We ran PBEsol on tetragonal Al2AsSb (P-4m2) (at 2 GPa) (remark: without LO-TO splitting) and found that its highest optical phonon frequency at Γ is 366 cm⁻¹. When GaAlP2 (P-4m2) (+3.6% biaxial strain in the (110) plane, other dimensions held) is calculated with LDA, the hole conductivity effective mass (directional harmonic mean) is 0.239 m_0, the strain energy is 29.71 meV per atom and the mean biaxial stress (tension positive) is 6.256 GPa. Experiment gives BP (F-43m) a smallest direct gap of 4.25 eV (film, photo- and electroreflectance). We ran PBE0 on zinc-blende BP (F-43m) (-2.4% uniaxial strain along [111]) and found that its theoretical minimum direct band gap is 4.802 eV. Experimentally, TiO2 (anatase, I41/amd) at ambient pressure has a = 3.785, c = 9.514 Å and a density of 3.9 g/cm³ (specific gravity). We ran PBEsol on anatase TiO2 (at 7.5 GPa) and found that its cell parameter a is 3.755 Å, its lattice parameter c is 9.278 Å, its density is 4.056 g/cm³, its nearest-neighbor distance averaged over all atoms is 1.911 Å, its shortest bond length from O to its first coordination sphere is 1.911 Å and its distance from oxygen to the furthest atom in its first coordination sphere is 1.962 Å. Experiment gives In0.5Al0.5P (zincblende random alloy, F-43m) a smallest direct gap of 2.6 eV (film, low-temperature optical absorption). We ran PBE0@PBE on trigonal InAlP2 (P3m1) and found that its theoretical band gap Eg is 2.82 eV. Experimentally, HgF2 (Fm-3m) has a volume of 14.17 Å³/atom (diffraction). We ran MACE-MPA-0 (machine-learned potential) on cubic HgF2 (Fm-3m) and found that its mean atomic volume is 15.2 A^3/atom. Experiment gives LiAlO2 (P41212) a thermal conductivity of 13.5 W/(m K) (300 K, experimental value quoted from Ortiz et al.). We ran PET-MAD-S 1.6+D3(BJ) (machine-learned potential) on alpha-LiAlO2 (R-3m) and found that its directionally averaged lattice thermal conductivity κL at 300 K is 28.77 W m-1 K-1, its in-plane (⊥ c) lattice thermal conductivity at 300 K is 36.93 W m-1 K-1, its lattice thermal conductivity in the c direction at 300 K is 12.46 W m-1 K-1 and its isotopically pure lattice thermal conductivity κ_pure at 300 K, averaged over x, y and z is 30.35 W m-1 K-1. Measurements on BaCu2Se2 (Pnma) find a band gap of 1.63 eV (diffuse reflectance). When tetragonal BaCu2Se2 (I4/mmm) is calculated with mBJ, the theoretical minimum direct band gap is 0.993 eV. We ran PBEsol on orthorhombic ZrTaSi (Ima2) and found that its polycrystalline P-wave velocity is 5.862 km s⁻¹, its transverse sound velocity vt of the polycrystalline aggregate is 3.480 km s⁻¹ and its θD from the mean sound velocity is 444.6 K. In experiments on unstrained SnO2 (P42/mnm), the volume is 11.91 Å³/atom (diffraction). We ran revTPSS on rutile SnO2 (P42/mnm) (-3% biaxial strain in the (001) plane) and found that its mean atomic volume is 12.0 A^3/atom. When tetragonal CdZn2SSe2 (I-4m2) is calculated with HSE06@PBE, the theoretical minimum direct band gap is 2.103 eV. As measured, unstrained ZnS (F-43m) has a density of 4080 kg/m³ (polycrystal, standard CVD). We ran PBEsol on zinc-blende ZnS (+1.6% biaxial strain in the (001) plane) and found that its density is 4.175 g/cm³, its nearest-neighbor distance averaged over all atoms is 2.327 Å, its shortest bond length from Zn to its first coordination sphere is 2.327 Å and its distance from zinc to the furthest atom in its first coordination sphere is 2.327 Å. When B2NP (I-42d) is calculated with rVV10, the effective mass of electrons is 0.36 m_0. We ran GLLB-SC on trigonal CaMg2As2 (P-3m1) (on the lattice of CaMg2Sb2) and found that its effective mass of electrons is 0.13 m_0. When rhombohedral SbAlN2 (R-3m) is calculated with PBEsol, the density of states within about 0.2 eV of the Fermi energy is 0.167 states/eV per atom, the mean Fermi velocity ⟨vF⟩ is 5.418 10⁵ m/s, the arithmetic mean of the Voigt and Reuss shear moduli is 65.59 GPa, the polycrystalline Young's modulus (Hill) is 175.4 GPa, the c11 is 276.0 GPa and the c12 is 105.7 GPa. When Mo3Ir (Pm-3n) is measured, the band gap is 0 eV (a metal, no gap). When A15 Mo3Ir is calculated with LDA, the theoretical band gap Eg is 0.00 eV. In the lab, TaB2 (P6/mmm) shows a shear modulus of 228 GPa (powder) and a Young's modulus of 550 GPa. We ran PBEsol on AlB2-type TaB2 (P6/mmm) and found that its density of states within about 0.2 eV of the Fermi energy is 0.322 states/eV per atom, its mean Fermi velocity ⟨vF⟩ is 8.923 10⁵ m/s, its arithmetic mean of the Voigt and Reuss shear moduli is 214.4 GPa, its polycrystalline Young's modulus (Hill) is 525.7 GPa, its c11 is 627.5 GPa and its c12 is 151.0 GPa. When trigonal Al2PAs (P3m1) is calculated with GW (G0W0@PBE), the theoretical band gap Eg is 2.37 eV. When cubic Zr4CN3 (Pm-3m) (on the lattice of Ti4CN3) is calculated with PBEsol, the density of states within about 0.2 eV of the Fermi energy is 0.234 states/eV per atom. When trigonal Zr2HfN3 (P-3m1) is calculated with r2SCAN, the theoretical band gap Eg is 0.00 eV. Experimentally, C (diamond, Fd-3m) at ambient pressure has a band gap of 5.5 eV (300 K). We ran GW (G0W0@PBE) on cubic C (Fd-3m) (at 6 GPa) and found that its theoretical band gap Eg is 5.59 eV. We ran EAM (force field) on cubic Pt (Fm-3m) (-3% biaxial strain in the (001) plane) and found that its strain energy is 9.528 meV per atom and its mean biaxial stress (tension positive) is -3.754 GPa. Experimentally, unstrained Sn (grey, Fd-3m) has a density of 5.76 g/cm³ (298 K). We ran r2SCAN on α-Sn (Fd-3m) (+0.75% biaxial strain in the (110) plane) and found that its density is 5.509 g/cm³, its nearest-neighbor distance averaged over all atoms is 2.850 Å, its shortest bond length from Sn to its first coordination sphere is 2.850 Å, its distance from tin to the furthest atom in its first coordination sphere is 2.858 Å and its relative change in the (110) interplanar spacing is -0.470 %. When rhombohedral Sr2PI (R-3m) is calculated with LDA, the enthalpy of formation is -1.62 eV per atom.